{"compound": "Sc₂YAlO₆", "space_group": "R3, rhombohedral", "method": "MACE-MPA-0+D3(BJ) (machine-learned potential)", "formation energy [eV atom⁻¹]": -3.59}
{"compound": "rutile-type SiO₂", "method": "B3LYP", "calculated bandgap [eV]": 7.45, "experiment": "optical gap 8.75 eV (single crystal, 290 K, optical absorption threshold)"}
{"compound": "RuCoAl₂", "space_group": "Fm-3m, cubic", "system": "under uniaxial strain of -0.8% in the [111] direction", "method": "PET-OMat-S (machine-learned potential)", "remark": "without LO-TO splitting", "highest Γ-point phonon frequency [cm^-1]": 348}
{"compound": "FeNi2O3", "space_group": "P-3m1", "method": "GGA-PBEsol", "remark": "not the ground state", "formation energy [eV atom⁻¹]": -0.65}
{"compound": "t-HfO₂", "method": "GGA-PBEsol", "mean clamped-ion dielectric constant": 4.988, "mean long-wavelength refractive index": 2.233, "signed birefringence (nε − nω)": -0.115, "experiment": "HfO2 (phase not stated): electronic permittivity 4 (from refractive index squared), refractive index 2.08 (at 600 nm, 298 K)"}
{"compound": "rutile-type IrO₂", "system": "biaxially strained by -0.75% in the (001) plane", "method": "GGA-PBEsol", "DOS within ~0.2 eV of EF [states/eV per atom]": 0.467, "strain energy Es [meV/atom]": 2.067}
{"compound": "TlGaSeTe", "space_group": "R3m, rhombohedral", "method": "LDA", "DOS within ~0.2 eV of EF [states/eV per atom]": 0.102}
{"compound": "Ge₂V₂O₅", "space_group": "P-3m1, trigonal", "method": "LDA (VWN)", "net magnetization [Bohr magnetons per atom]": 0.26}
{"compound": "MgZnTe2", "space_group": "P-4m2", "method": "LDA", "remark": "doubtful", "lowest q = 0 optical phonon frequency ν_opt (minus sign if imaginary) [cm^-1]": 65.40}
{"compound": "AlCoP₂S₆", "system": "2D sheet", "method": "LDA", "net magnetization [Bohr magnetons per atom]": 0.20}
{"compound": "8H-ZnS", "space_group": "P6₃mc, hexagonal", "method": "GGA-PBE", "conduction-band effective mass [m_e]": 0.18, "experiment": "ZnS (phase not stated): electron mass 0.27 m_e"}
{"compound": "rock-salt TiN", "system": "biaxially strained by +1.5% in the (110) plane", "method": "r²SCAN", "DOS within ~0.2 eV of EF [states/eV per atom]": 0.418, "mean magnitude of the group velocity on the Fermi surface [10⁵ m/s]": 7.179}
{"compound": "RuNiGe₂", "space_group": "Pmn2₁, orthorhombic", "system": "at p = 10 GPa", "method": "r²SCAN", "maximum first-shell Ni–neighbour separation r_max [Å]": 2.538, "change in cell volume [%]": -4.941}
{"compound": "ZrHfSi₂O₈", "space_group": "Imm2, orthorhombic", "method": "r²SCAN", "hole effective mass (harmonic mean over directions) [m_e]": 1.755}
{"compound": "KNaGeF6", "space_group": "F-43m", "system": "-1% biaxial strain in the (001) plane", "method": "GGA-PBEsol", "calculated bandgap [eV]": 6.00}
{"compound": "HfZrS₂Se₂", "space_group": "Cm, monoclinic", "system": "under uniaxial strain of +0.75% in the [001] direction", "method": "GGA-PBE", "remark": "doubtful", "conduction-band effective mass [m_e]": 0.49}
{"compound": "Pb₄CdSeTe₄", "space_group": "R3m, rhombohedral", "method": "GFN1-xTB (tight binding)", "elastic stiffness c44 [GPa]": 35.32, "Hill-averaged Poisson ratio": 0.358, "vL (polycrystal) [km s⁻¹]": 3.475, "transverse elastic wave velocity in the polycrystal [km s⁻¹]": 1.633, "θD from the mean sound velocity [K]": 177.9}
{"compound": "hexagonal WO3", "space_group": "P6/mmm", "method": "r²SCAN", "remark": "doubtful: it includes the strain energy of another functional's geometry", "formation energy [eV atom⁻¹]": -2.22, "experiment": "WO3 (monoclinic, P21/c): formation enthalpy -842.7 kJ/mol (298 K)"}
{"compound": "InGaTe2", "system": "sheet", "method": "GGA-PBE", "remark": "doubtful", "EA [eV]": 4.15}
{"compound": "CuAu-ordered GaSb₀.₅As₀.₅", "space_group": "P-4m2, tetragonal", "system": "biaxially strained by -1.6% in the (110) plane", "method": "MACE-MPA-0 (machine-learned potential)", "lowest q = 0 optical phonon frequency ν_opt (minus sign if imaginary) [cm^-1]": 61.61}
{"compound": "2H-SiC", "space_group": "P63mc", "system": "-2% biaxial strain in the (0001) plane", "method": "HSE06@PBE", "calculated bandgap [eV]": 2.94, "experiment": "unstrained SiC (2H, P63mc): band gap 3.3 eV (298 K, indirect, approximate)"}
{"compound": "spinel MgGa₂O₄", "method": "PBE0@PBE", "calculated bandgap [eV]": 5.79}
{"compound": "PtNiGeSi", "space_group": "Pmn2₁, orthorhombic", "system": "under uniaxial strain of +1.5% in the [010] direction", "method": "GGA-PBEsol", "a-axis lattice constant [Å]": 3.471, "lattice constant b [Å]": 5.592, "c [Å]": 5.821, "mass density [g cm⁻³]": 10.42, "average nearest-neighbor distance ⟨dNN⟩ [Å]": 2.398, "shortest Ni–neighbor distance in the first coordination shell [Å]": 2.360}
{"compound": "CdHgZnTe₃", "space_group": "Imm2, orthorhombic", "method": "GGA-PBEsol", "remark": "doubtful: the gap is so narrow that the bands may be inverted", "conduction-band effective mass [m_e]": 0.02}